Calculated properties

At the MACE-MPA-0 (machine-learned potential) level, SbZr2 [I4/mmm] shows a cell volume per atom of 22.5 Å³ per atom.
According to DFT (PBEsol), InAlPSb [Pmm2] has a cell volume per atom of 26.8 Å³ per atom.
At the MACE-MPA-0 (machine-learned potential) level, ordered Na0.4K0.6Br [C2/m] shows a cell volume per atom of 33.7 Å³ per atom.
According to MACE-MPA-0 (machine-learned potential), Zr3Sc3Ru2Rh4 [I4/mmm] has a cell volume per atom of 17.3 Å³ per atom.
When unstrained Ca3AuN (Pm-3m) is measured, the volume is 22.42 Å³/atom (diffraction). At the optB88-vdW level, Ca3AuN [Pm-3m] (-1.2% uniaxial strain along [001]) shows a cell volume per atom of 21.9 Å³ per atom.
At the EAM (force field) level, AuTiZr2 [P4/mmm] shows a cell volume per atom of 20.9 Å³ per atom.
At the DFT (PBEsol) level, Al4RuSc5 [P4/mmm] shows a cell volume per atom of 18.1 Å³ per atom.
According to PET-OMAD-S (machine-learned potential), AuHfPt2 [I4/mmm] has a cell volume per atom of 16.4 Å³ per atom.